DFT results

r²SCAN-L gives L12 Pt3In (+1.6% biaxial strain parallel to (111), zero out-of-plane strain) a D(E) averaged from about 0.2 eV below to about 0.2 eV above EF of 0.821 states/eV per atom, a mean magnitude of the group velocity on the Fermi surface of 3.772 10⁵ m/s, a strain energy of 10.44 meV per atom and an average in-plane normal stress (+ tensile, − compressive) of 6.187 GPa.

AM05 predicts that Mo4WRu3 (space group P4/mmm) (at the lattice parameters of Ti4WRu3) has a D(E) averaged from about 0.2 eV below to about 0.2 eV above EF of 1.637 states/eV per atom.

DFT (PBEsol) gives Cu3O (space group P-31m) a D(E) averaged from about 0.2 eV below to about 0.2 eV above EF of 0.237 states/eV per atom.

DFT (PBEsol) predicts that CaScLi2Ga2 (space group P-3m1) (under biaxial strain of +4.5% in the (0001) plane) has a D(E) averaged from about 0.2 eV below to about 0.2 eV above EF of 0.676 states/eV per atom, a strain energy of 26.27 meV per atom and an average in-plane normal stress (+ tensile, − compressive) of 4.276 GPa.

DFT (PBEsol) gives CaNi2As2 (space group I4/mmm) a D(E) averaged from about 0.2 eV below to about 0.2 eV above EF of 0.498 states/eV per atom, a direction-averaged ωp of 4.769 eV, a free-carrier plasma energy in the ab plane of 4.224 eV, a ħω_p,c of 5.705 eV, a (ρλ)_avg over directions of 12.15 10⁻¹⁶ Ω m² and a basal-plane ρλ of 14.66 10⁻¹⁶ Ω m². As measured, it has a plasma energy of 4.34 eV (single crystal, in the basal plane, 300 K, ab-plane reflectance).

DFT (PBEsol) gives Zr4CN3 (space group Pmmm) a D(E) averaged from about 0.2 eV below to about 0.2 eV above EF of 0.315 states/eV per atom, a G_Hill of 170.4 GPa, a Young's modulus E in the Hill approximation of 420.0 GPa, a Hill-averaged Poisson ratio of 0.232, a longitudinal sound velocity vl (polycrystalline) of 8.221 km s⁻¹ and a S-wave velocity of the polycrystalline material of 4.856 km s⁻¹.

revTPSS predicts that ω-Fe has a D(E) averaged from about 0.2 eV below to about 0.2 eV above EF of 0.994 states/eV per atom, a mean magnitude of the group velocity on the Fermi surface of 2.951 10⁵ m/s, a spin polarization P close to the Fermi level of -43.12 % and a maximum local spin moment of 2.559 μ_B. In the lab, Fe (fcc, Fm-3m) shows an ordered moment of 0.7 μB (for Fe, metastable fcc phase).

hybrid DFT (HSE06) predicts that ScGe (space group Cmcm) ([001]–[100] shear strain: +4.5%) has a D(E) averaged from about 0.2 eV below to about 0.2 eV above EF of 0.391 states/eV per atom, a mean magnitude of the group velocity on the Fermi surface of 5.808 10⁵ m/s, a strain energy of 12.77 meV per atom and a shearing stress (τ) of 4.800 GPa.

LAK gives Cu3Al5 (space group Fmm2) a D(E) averaged from about 0.2 eV below to about 0.2 eV above EF of 0.303 states/eV per atom.

r²SCAN+rVV10 gives ordered Sn2Te2Se0.5S0.5 (space group P2/m) (remark: doubtful) a D(E) averaged from about 0.2 eV below to about 0.2 eV above EF of 0.458 states/eV per atom.

DFT (PBEsol) predicts that W2MoCr (space group Fm-3m) has a D(E) averaged from about 0.2 eV below to about 0.2 eV above EF of 0.508 states/eV per atom, a mean magnitude of the group velocity on the Fermi surface of 3.987 10⁵ m/s, a G_Hill of 141.6 GPa, a Young's modulus E in the Hill approximation of 367.0 GPa, an elastic stiffness c11 of 531.3 GPa and an elastic stiffness c12 of 184.6 GPa.

DFT (r2SCAN) predicts that La2NiCuGe2 (space group P-6m2) has a D(E) averaged from about 0.2 eV below to about 0.2 eV above EF of 0.558 states/eV per atom, a direction-averaged ωp of 3.018 eV, a free-carrier plasma energy in the ab plane of 3.651 eV, a ħω_p,c of 0.821 eV, a (ρλ)_avg over directions of 26.97 10⁻¹⁶ Ω m² and a basal-plane ρλ of 18.51 10⁻¹⁶ Ω m².

DFT-LDA predicts that TaWSe3Te (space group P3m1) has a D(E) averaged from about 0.2 eV below to about 0.2 eV above EF of 0.678 states/eV per atom.

MS-PBEl predicts that BaAu2Sn2 (space group I4/mmm) has a D(E) averaged from about 0.2 eV below to about 0.2 eV above EF of 0.442 states/eV per atom.

vdW-DF3-opt2 gives CrB-type YSi (under biaxial strain of +3% in the (100) plane) a D(E) averaged from about 0.2 eV below to about 0.2 eV above EF of 0.602 states/eV per atom, a mean magnitude of the group velocity on the Fermi surface of 3.982 10⁵ m/s, a strain energy of 20.51 meV per atom and an average in-plane normal stress (+ tensile, − compressive) of 4.793 GPa.

r²SCAN+D3(BJ) gives HfNb2S6 (space group P-31m) a D(E) averaged from about 0.2 eV below to about 0.2 eV above EF of 0.540 states/eV per atom.

rSCAN predicts that Ti3Sn (space group Pm-3m) (ε = +1% along [111], all other strain components zero) has a D(E) averaged from about 0.2 eV below to about 0.2 eV above EF of 1.245 states/eV per atom.

hybrid DFT (HSE06) gives Nb6InSn (space group Pm-3) (uniaxial strain ∥ [001]: +1%) a D(E) averaged from about 0.2 eV below to about 0.2 eV above EF of 1.128 states/eV per atom.

HSE12+SOC predicts that TiHfNi (space group Fmmm) (at the lattice parameters of TiTaNi) has a D(E) averaged from about 0.2 eV below to about 0.2 eV above EF of 0.483 states/eV per atom.

DFT-LDA predicts that Sc3Al (space group I4/mmm) (at the lattice parameters of Sc3Ga) has a D(E) averaged from about 0.2 eV below to about 0.2 eV above EF of 1.178 states/eV per atom and a mean magnitude of the group velocity on the Fermi surface of 2.111 10⁵ m/s.

DFT (r2SCAN) predicts that HfRuCuSi2 (space group I-4m2) (+2.25% biaxial strain parallel to (001), zero out-of-plane strain) has a D(E) averaged from about 0.2 eV below to about 0.2 eV above EF of 0.638 states/eV per atom, a strain energy of 17.18 meV per atom and an average in-plane normal stress (+ tensile, − compressive) of 8.005 GPa.

mBEEF gives BePbSn2Te4 (space group P2/m) a D(E) averaged from about 0.2 eV below to about 0.2 eV above EF of 0.098 states/eV per atom.

OFR2 predicts that trigonal BaSi2 (space group P-3m1) (at 2 GPa) has a D(E) averaged from about 0.2 eV below to about 0.2 eV above EF of 0.327 states/eV per atom.

DFT (PBEsol) predicts that VNbP2 (space group P-3m1) has a D(E) averaged from about 0.2 eV below to about 0.2 eV above EF of 0.535 states/eV per atom, a mean magnitude of the group velocity on the Fermi surface of 2.657 10⁵ m/s, a G_Hill of 116.0 GPa, a Young's modulus E in the Hill approximation of 289.5 GPa, an elastic stiffness c11 of 256.6 GPa and an elastic stiffness c12 of 115.1 GPa.